First-principles data

| crystal | space group | system | experimental value | theory | calculated band gap [eV] |
|---|---|---|---|---|---|
| BeTe | F-43m | - | band gap = 2.7 eV (zincblende) | PW91 | 1.95 |
| GeSc2S4(100) surface | I-4m2, no. 119 | 5.2 Å thick film | - | HSE06 | 1.77 |
| ZrSi2-type HfSi2(001) surface | - | 9.1 Å thick film | bulk HfSi2 (Cmcm): band gap = 0 eV (metallic, no gap) | WC | 0.00 |
| HfZr2N4 | Imma | - | - | r2SCAN | 0.94 |
| SnGeSi4 | Imm2, no. 44 | - | - | HSE06@PBE | 0.71 |
| wolframite-type WMgO4(010) surface | P2/c, no. 13 | 11.5 Å thick film | bulk WMgO4 (wolframite, monoclinic, P2/c): band gap = 4.06 eV | PBE | 3.52 |
| Hg3SeTe2(100) surface | I-4m2, no. 119 | 6.8 Å thick film | - | PBE | 0.61 |
| TiO2-II | - | - | TiO2 (Pbcn): optical gap = 3.18 eV (nanostructure, roughly, taken as an indirect gap, at an unstated temperature, by EELS and diffuse reflectance, on a nanocrystalline powder) | PBE | 2.71 |